Simulation summary

- hexagonal CuSe, biaxially strained by -1.2% in the (0001) plane: PET-OMAD-S (machine-learned potential) strain energy per atom 3.698 meV atom⁻¹, mean in-plane stress σ∥ (positive = tensile) -2.619 GPa
- GeBiSbSe4 [I-4m2]: PBEsol V/N 26 Å³ per atom
- WSTe [R3m]: PBE0@PBE theoretical minimum direct energy gap 2.789 eV
- AlBN2 [P-6m2], P = 1.5 GPa: PBE+D3(BJ) (remark: without LO-TO splitting) maximum zone-center phonon frequency (no LO-TO splitting) 1242 cm-1
- Ti6CN5 [P2/m], +2.4% biaxial strain parallel to (001), zero out-of-plane strain: PBEsol DOS within ~0.4 eV of EF 0.403 states/eV per atom, strain energy per atom 22.33 meV atom⁻¹, mean in-plane stress σ∥ (positive = tensile) 15.22 GPa
- Bi2SeTe2, 2D sheet: HSE06@PBE (remark: doubtful) E_vac − E_VBM 6.2 eV
- In5N2P3 [Imm2]: MACE-MPA-0 (machine-learned potential) V/N 22 Å³ per atom
- HfGeSi2O8 [P3m1], at 4.5 GPa: BLYP electron effective mass 0.75 m_0
- SnCSi2O8 [C2]: PBE (remark: doubtful) hole eff. mass (directional harmonic avg.) 3.634 m_0
- Cd3ZnSe4 [Pm], +1.6% axial strain in the [100] direction: r2SCAN d_max from Zn to its first coordination shell 2.517 Å, mean strain normal to the load axis -0.482 %
- TeMoO6 [P4/mbm], P = 10 GPa: HSE06@PBE theoretical band gap 2.4 eV
- anatase-type SnO2 [I41/amd], -4.5% biaxial strain in the (100) plane: r2SCAN (remark: doubtful) hole eff. mass (directional harmonic avg.) 2.348 m_0
- CuAu-ordered GaAlAs2 [P-4m2], biaxially strained by -0.5% in the (001) plane: PBE electron effective mass 0.06 m_0
- VNbO4 [Cmmm], biaxially strained by +2% in the (010) plane: PBE+rVV10L DOS within ~0.2 eV of EF 0.569 states/eV per atom, spin polarisation near the Fermi level 84.77 %, largest local spin magnetic moment μ_spin 1.548 μB
- InAl2N3 [P3m1], biaxially strained by -3% in the (0001) plane: PBEsol softest optical mode frequency at q = 0 (negative if unstable) 100.0 cm-1
- Fe8PtNi3 [P-3m1]: MACE-MPA-0 (machine-learned potential) (remark: without LO-TO splitting) maximum zone-center phonon frequency (no LO-TO splitting) 216 cm-1
- CdZnSn2O6 [R3], R3 ordering, 23% unlike pairs: MACE-MPA-0+D3(BJ) (machine-learned potential) V/N 13 Å³ per atom
- Zr2TiPtSi4 [Pm]: SCAN DOS within ~0.2 eV of EF 0.440 states/eV per atom
- K2TaNbO6 [Pm], -2.25% biaxial strain parallel to (001), zero out-of-plane strain: PBEsol (remark: without LO-TO splitting) maximum zone-center phonon frequency (no LO-TO splitting) 861 cm-1
- RbAuTe2 [P63/mmc]: r2SCAN V/N 34 Å³ per atom
- Ba3HfTi2O9 [P4mm]: PBEsol+U electron effective mass 0.68 m_0
- GeSe, 2D sheet: PET-OMat-S (machine-learned potential) softest optical mode frequency at q = 0 (negative if unstable) 68.54 cm-1
- rock-salt ZrN [Fm-3m]: revPBE V/N 12 Å³ per atom; vs lab value: volume = 11.99 Å³/atom (diffraction)
- Hg2ZnS3 [P3m1], in the Cd2ZnS3 lattice: MACE-MPA-0 (machine-learned potential) C44 14.43 GPa, VRH Poisson's ratio 0.368, aggregate compressional wave velocity VP 3.549 km s⁻¹, speed of sound (shear waves, polycrystal) 1.621 km s⁻¹, θD from the mean sound velocity 188.0 K